Q: What does HSE06@PBE give for an atomically thin sheet of PbZrBr$_{6}$ in No. 149 (2-layer slab)?
A: The IP is 7.48 eV.

Task: estimate the DFT-PBE result for the (11-20) surface of InGaMgO4 in R3m (8.4 Å film).
Answer: IP 5.96 eV

Task: estimate the HSE06@PBE result for an atomically thin sheet of Al$_{2}$SeS in No. 156 (2-layer slab).
Answer: IP 6.31 eV

Q: What does r²SCAN+D4 give for LiCl(11-20) in No. 186 (film thickness 7.9 Å)?
A: The IP is 7.96 eV.

Q: What does HSE06@PBE give for a sheet of Ge2SSe in P21/m (3 layers)?
A: The IP is 4.92 eV.
As measured, Ge2SSe (alloy, Pnma) has an ionisation energy of 5.6 eV (XPS).

Task: estimate the HSE06@PBE result for GeSiO$_{4}$(001) in No. 4 (film thickness 14.1 Å).
Answer: IP 9.52 eV

Q: What does PW91 give for an atomically thin sheet of Mg$_{3}$Br$_{5}$Cl?
A: The IP is 7.48 eV.

Q: What does DFT-PBEsol give for a (10-10)-oriented film of InGaAlAs$_{3}$ (film thickness ~7 Å, plane indexed on the ordered lattice)?
A: The IP is 4.93 eV.

Task: estimate the PBE+D4 result for the (11-20) surface of In2NAs in P3m1 (5.8 Å film).
Answer: IP 4.92 eV

Q: What does DFT-PBE give for a (001) film of BaLa2HfO6 (about 9 Å thick (on the ordered crystal's own axes), with Y for the outermost La)?
A: The IP is 4.78 eV.

Task: estimate the DFT-PBE result for antifluorite Li$_{2}$S(110) in No. 225 (film thickness 6.0 Å).
Answer: IP 5.31 eV

Task: estimate the HSE06@PBE result for Ga$_{6}$PAs$_{5}$(010) in No. 8 (film thickness 18.2 Å).
Answer: IP 5.28 eV

Q: What does HSE06@PBE give for an atomically thin sheet of Ga$_{2}$SeS in No. 164 (1-layer-thick film) (remark: doubtful)?
A: The IP is 6.68 eV.

Task: estimate the PBE+D3(BJ) result for an atomically thin sheet of α-Sb$_{2}$Te$_{3}$ (2-layer slab).
Answer: IP 4.64 eV

Q: What does DFT (r2SCAN) give for an atomically thin sheet of SnSb$_{2}$S$_{2}$Te$_{2}$ in No. 160 (2-layer slab) (remark: doubtful)?
A: The IP is 4.26 eV.

Task: estimate the HSE06@PBE result for an atomically thin sheet of 4H-GaSe (1-layer-thick film).
Answer: IP 6.31 eV
Experimentally, GaSe (P-6m2) has an ionisation energy of 5.4 eV (ultraviolet photoemission in ultrahigh vacuum).